Calculated properties

1. Ba2Cd3Ge4Mg (space group C222): PET-OMat-S (machine-learned potential) V/N 26 A^3/atom
2. Pb4SSe2Te (space group P-4m2): HISS+SOC V/N 40 A^3/atom
3. CdHfN2 (space group R-3m), +1.6% (0001) biaxial strain: DFT (PBEsol) V/N 13 A^3/atom
4. Ag2Pt5 (space group I4/mmm): PET-MAD-S 1.6 (machine-learned potential) V/N 16 A^3/atom
5. HfMgPtZn (space group F-43m): BEEF-vdW V/N 17 A^3/atom
6. KNa2BiBr6 (space group R3): HISS V/N 34 A^3/atom
7. AsMg2N3 (space group Cmc21): PET-OMAD-S (machine-learned potential) V/N 12 A^3/atom
8. Be2S5SeZn4 (space group P3m1): DFT (r2SCAN) V/N 18 A^3/atom
9. ordered Ga0.4Al0.6P (space group R3m): MACE-MPA-0 (machine-learned potential) V/N 21 A^3/atom
10. Ge2Mo (space group Fddd): DFT (r2SCAN) V/N 15 A^3/atom; vs expt.: Ge2Mo (Pnma): volume = 15.65 Å³/atom (diffraction)
11. gamma-InSe: SevenNet-l3i5+D3(BJ) (machine-learned potential) V/N 30 A^3/atom
12. ErPtBi (space group F-43m), +2% biaxial strain in the (001) plane: CHGNet 0.3.0 (machine-learned potential) V/N 25 A^3/atom